Simulation summary

crystal, symmetry, experimental value, theory, remark, ω_max(Γ) [cm⁻¹]
wurtzite cuprous chloride, "P6_3mc, hexagonal", "CuCl (F-43m): highest zone-centre phonon = 173 cm⁻¹ (single crystal, 80 K, Raman)", DFT (PBE), without LO-TO splitting, 245